First-principles data

| Crystal | Symmetry | Case | Method | Result |
|---|---|---|---|---|
| Hf2N3H2 | C2/m | - | r²SCAN+D4 | formation enthalpy -1.21 eV/atom |
| Sn2Rb2O3 | I213 | - | the study of doping limits (r²SCAN+rVV10, against HSE06's band edges) | p-type doping limit relative to the valence band maximum -0.97 eV; n-type doping limit below the conduction band minimum 0.09 eV |
| GdNaO2 | R-3m | - | PBEsol ΔSCF, scaled to measurement | estimated lowest 4f→5d absorption energy of Ce³⁺ 2.81 eV |
| Be4ZnO5 | Cmc21 | - | HSE06 | theoretical bandgap energy 6.63 eV |
| (100) ZnPd2Si surface | P21 | - | r2SCAN | E_surf 1.17 J m⁻² |
| tetragonal Ta5Si3 | - | dilute Cu impurity | r2SCAN | solution enthalpy ΔH_sol of copper -0.65 eV; Cu solution enthalpy at saturation -0.59 eV; Cu solute misfit volume ΔV -0.1 Å^3; change in heat of solution ΔH_sol on going from the elemental reference to saturation 0.06 eV |
| V2Gd2O2Se3 | P63/mmc | - | r2SCAN | site magnetic moment (max.) 6.86 Bohr magnetons; saturation magnetic polarisation J_s 0.00 T; energy by which FM order is favored over the best competing order -75 meV per magnetic atom |
| Mg2CuO3 | Immm | - | r²SCAN+U+rVV10 | crystal density 4.78 g/cm³; ΔE vs. competing phases 63 meV/atom |